monoclinic AlNF (C2/m, monoclinic) | optB86b-vdW (remark: doubtful) | mean electron effective mass: 0.66 m_e
orthorhombic Co5Ni3Fe2 (Amm2, orthorhombic), using the Co5Ni3Pt2 cell parameters | DFT-r2SCAN | net magnetic moment: 1.69 μB/atom
hexagonal Al3B5N8 (P-6m2, hexagonal), under 8 GPa | MACE-MPA-0+D3(BJ) (machine-learned potential) | volume: 9.4 Å³/atom
MnFeCo20Cu2 (Amm2) | DFT-HSE06 | density of states within about 0.4 eV of the Fermi level: 0.336 states/eV per atom | spin polarisation near the Fermi level: -37.98 % | largest spin moment on one atom: 3.620 μB
orthorhombic TlPrCdSe3 (Cmcm, orthorhombic) | DFT-PBEsol | formation energy: -1.01 eV/atom
trigonal RbCrVCl6 (P-31c, trigonal), (0001) biaxial strain, ε_∥ = +1.5%, ε_⊥ = 0 | DFT-PBEsol | net magnetic moment: 0.67 μB/atom
WMnGaC (P-6m2) | DFT-PBEsol | density of states within about 0.2 eV of the Fermi level: 0.598 states/eV per atom | spin polarisation near the Fermi level: -16.64 % | largest spin moment on one atom: 1.435 μB
VPt3S3Se5 (P3m1) | optB86b-vdW | net magnetic moment: 0.10 μB/atom
In3Al2AsSb4 (C2) | DFT-HSE06 | calculated smallest direct gap: 0.951 eV | median energy of the optical transitions: 3.752 eV
tetragonal TaPd2Au (I4/mmm, tetragonal) | WC | density of states within about 0.2 eV of the Fermi level: 0.603 states/eV per atom | mean Fermi velocity: 3.518 10⁵ m/s
Ti4MnSe8 (R-3m) | DFT-PBEsol | formation energy: -1.04 eV/atom
Ir21B6Sn2 (Fm-3m) | SCAN+rVV10 | density of states within about 0.4 eV of the Fermi level: 0.596 states/eV per atom
tetragonal BaSr4La4 (I4/mmm, tetragonal) | SevenNet-l3i5 (machine-learned potential) (remark: without LO-TO splitting) | highest zone-center phonon frequency: 85 cm-1
Sc2AuIn (P4/mmm) | HISS+SOC | volume: 21.0 Å³/atom
orthorhombic Cu5Al7 (Amm2, orthorhombic) | EAM (force field) | bulk modulus: 99 GPa
tetragonal NiSbO4 (I41md, tetragonal) | DFT-r2SCAN | net magnetic moment: 0.17 μB/atom
Sn3Si4Ge7 (R3m), R3m order with 29% unlike pairs | PET-OMat-S (machine-learned potential) | formation energy: 0.09 eV/atom
trigonal BaGe4O9 (P321, trigonal), (11-20) biaxial strain, ε_∥ = +1.6%, ε_⊥ = 0 | DFT-r2SCAN | lowest optical phonon at the zone centre (negative if imaginary): 46.50 cm⁻¹ | mean electronic relative permittivity: 3.224 | long-wavelength refractive index (mean over directions): 1.796; vs measured: unstrained BaGe4O9 (P321): refractive index = 1.797 (at 589 nm, in the basal plane, polarizing microscope)
monoclinic ordered SnS0.25Se0.75 (C2/m, monoclinic), uniaxially strained by -0.8% along [001] | DFT-r2SCAN | longest distance from Sn to its first shell of neighbours: 3.008 Å | mean transverse strain: 0.247 %
hexagonal MnNiGe (P63/mmc, hexagonal), up-up-down-down spin configuration | DFT-HSE06 | net magnetic moment: 0.00 μB/atom
tetragonal MgCu2TiTe4 (I-42m, tetragonal) | DFT-r2SCAN | shear modulus (Hill average): 13.99 GPa | Young's modulus (Hill average): 38.43 GPa | elastic constant C11: 64.04 GPa | elastic constant C12: 44.59 GPa | elastic constant C13: 43.56 GPa
orthorhombic Pb2ZnS2Se (Cmc21, orthorhombic) | DFT (LDA) | calculated band gap: 0.82 eV
hexagonal Ni3In2Bi (P6/mmm, hexagonal), P6/mmm chemical order, 33% hetero-pairs | DFT-HSE06 (remark: doubtful: it includes the strain energy of another functional's geometry) | formation energy: -0.16 eV/atom
tetragonal Ti5Rh3 (P4/mmm, tetragonal) | SCAN | calculated band gap: 0.00 eV